First-principles data

Formula & Space group & Case & observed & Method & Calculated band gap [eV] \\
\hline
Na1 Sc1 Te2 & R-3m & - & band gap 1.2 eV (powder, optical absorption) & r2SCAN+rVV10 & 0.99 \\
Ag2AlGaS4 & I-4 & - & - & HLE17 & 2.59 \\
Pd2AuAl & P4/mmm & - & - & LDA & 0.00 \\
Ag2 Au1 Y3 & P-3m1 & - & - & r²SCAN & 0.00 \\
Mg1 O3 Zn2 & P-3m1 & - & Mg1 O3 Zn2 (alloy, P63mc): band gap 3.99 eV (film, optical transmission) & PBEsol+D3(BJ) & 2.11 \\
Al2 Cu1 Ti1 & Imm2 & lattice parameters set to CoCuAl2 values & - & HSE06 & 0.00 \\
Ba3 O4 Sr1 & Cmmm & - & - & DSH & 4.81 \\
Sr2IrRhN2 & Pmmm & - & - & PBEsol+DMFT & 0.00 \\
Al1 Nb1 O4 & F-43m & - & - & HSE06 & 6.62 \\
wolframite-type GaTaO4 & - & +1.2% equibiaxial strain in (001) & unstrained GaTaO4 (P2/c): band gap 4.61 eV (powder, diffuse reflectance) & GGA-PBEsol & 3.50 \\
Zr4V3CrGe4 & C2/m & - & - & HISS & 0.00 \\
Ge1 Hf1 O4 & Pmmm & - & - & r2SCAN0 & 4.20 \\
InAlS3 & R3c & -1.5% uniaxial strain along [0001] & - & HSE06 & 2.64 \\
O2 Zr1 & C2/m & - & O2 Zr1 (phase not stated): band gap 5.8 eV (gate oxide) & HLE17 & 4.58 \\
As2 S1 Sc3 & Immm & under an applied pressure of 15 GPa & - & MS-B86bl & 0.00 \\
C1 N2 V1 W2 & C2 & under an applied pressure of 5 GPa & - & GGA-PBEsol & 0.00 \\
Cd1 Pb3 S6 Sn2 & Pm & under an applied pressure of 1.5 GPa & - & BLYP & 0.53 \\
Ge7 Si1 & P-4m2 & under an applied pressure of 2 GPa & - & DD-RSH-CAM & 0.79 \\
Cs2YbCl4 & I4/mmm & +1.5% biaxial strain in the (001) plane & - & HSE06 & 2.77 \\
O6 V2 Zn1 & C2 & [010]–[001] shear strain: +1.8% & unstrained O6 V2 Zn1 (C2/m): band gap 2.09 eV (powder, diffuse reflectance) & HSE06 & 4.11 \\
LiAgAl2Te2Se2 & C2 & - & - & r²SCAN & 1.88 \\
Ag2 Ba1 Ge3 & P6/mmm & - & - & HSE06 & 0.00 \\
Li5CuO4 & C2/m & - & - & evGW@r2SCAN & 4.61 \\
Al2 Ga1 Ti1 & I4/mmm & - & - & r²SCAN & 0.00 \\